crystal, symmetry, system, functional, remark, calculated band gap [eV], lab value
S2W, No. 194, -0.75% uniaxial strain along [1-100], PBE+D3(BJ), -, 0.90, "unstrained S2W (P63/mmc): band gap = 1.4 eV (indirect, bulk)"
CMoSZr, No. 187, "+1% biaxial strain in the (0001) plane, other dimensions held", AM05, -, 0.00, -
CaCdSb2Zn, No. 156, -, PBE, -, 0.00, -
MoO12W3, No. 75, -1% biaxial strain in the (001) plane, PBE, -, 0.72, -
CdZn3S4, P3m1, -, PBEsol, -, 1.38, "Cd0.25Zn0.75S (alloy, P63mc): band gap = 3.2 eV (film, optical absorption)"
AgCu2Pt, No. 166, -, rSCAN, -, 0.00, -
SeSn, -, "two-dimensional crystal, -2% biaxial strain in its plane", r²SCAN, doubtful: it relaxed to a cell whose proportions differ from the given one's by over 8%, 1.31, -
LiNbS3, R3c, -1.5% biaxial strain in the (0001) plane, PBE0@PBE, -, 2.36, -
ClNa, -, -, PBE, -, 5.21, band gap = 8.6 eV (ClNa structure)
AuInSb2, No. 156, -, PBE, -, 0.00, -
Br2NaO8Rb, No. 160, -, PBE+D3(BJ), -, 2.23, -
AlInO3, No. 161, -, WC, -, 2.38, -
B2GaN4Sc, No. 38, -, AM05, -, 1.91, -
GeO8Si3, No. 12, +1% biaxial strain in the (100) plane, WC, -, 3.51, -
As2Ni2SrTi, No. 160, on the lattice of SrTiNi2Sb2, vdW-DF-cx, -, 0.00, -
O2Si, No. 9, -, GW (G₀W₀@PBE), -, 8.70, "O2Si (quartz, P3121): band gap = 9.0 eV (approximate)"